Computed values

Task: estimate the DFT (PBE) result for Ba2HfS4 in #139 (+0.75% (100) biaxial strain).
Answer: length of lattice vector c 15.90 angstrom, theoretical density 4.907 g/cm3, average distance from each atom to its closest neighbor 2.690 angstrom, maximum first-shell Ba–neighbour separation r_max 3.532 angstrom and strain perpendicular to the (100) plane -0.327 %
In experiments on unstrained Ba2HfS4 (I4/mmm), a = 4.834, c = 15.842 Å (powder X-ray diffraction).

Q: What does PBE+D3(BJ) give for BiSb3Se2Te4 in #160 (-4.5% (0001) biaxial strain)?
A: The length of lattice vector c is 61.67 angstrom, the theoretical density is 7.154 g/cm3, the average distance from each atom to its closest neighbor is 2.964 angstrom, the minimum first-shell coordination distance d_min of Bi is 3.007 angstrom, the maximum first-shell Bi–neighbour separation r_max is 3.041 angstrom and the strain perpendicular to the (0001) plane is 4.823 %.

Q: What does DFT (PBEsol) give for macedonite (PbTiO3) (-1.5% (100) biaxial strain)?
A: The length of lattice vector c is 4.147 angstrom, the theoretical density is 8.118 g/cm3, the average distance from each atom to its closest neighbor is 1.996 angstrom, the minimum first-shell coordination distance d_min of Ti is 1.782 angstrom and the maximum first-shell Ti–neighbour separation r_max is 1.984 angstrom.
Experiment gives unstrained PbTiO3 (P4mm) a density of 7.94 g/cm³. Experiment gives unstrained PbTiO3 (tetragonal, P4mm) a = 3.902, c = 4.147 Å.

Task: estimate the DFT (PBEsol) result for In3GaO6 in #146 (-2.4% (11-20) biaxial strain).
Answer: length of lattice vector c 13.88 angstrom, theoretical density 7.309 g/cm3, average distance from each atom to its closest neighbor 2.026 angstrom, minimum first-shell coordination distance d_min of In 2.085 angstrom, maximum first-shell In–neighbour separation r_max 2.288 angstrom and strain perpendicular to the (11-20) plane 2.168 %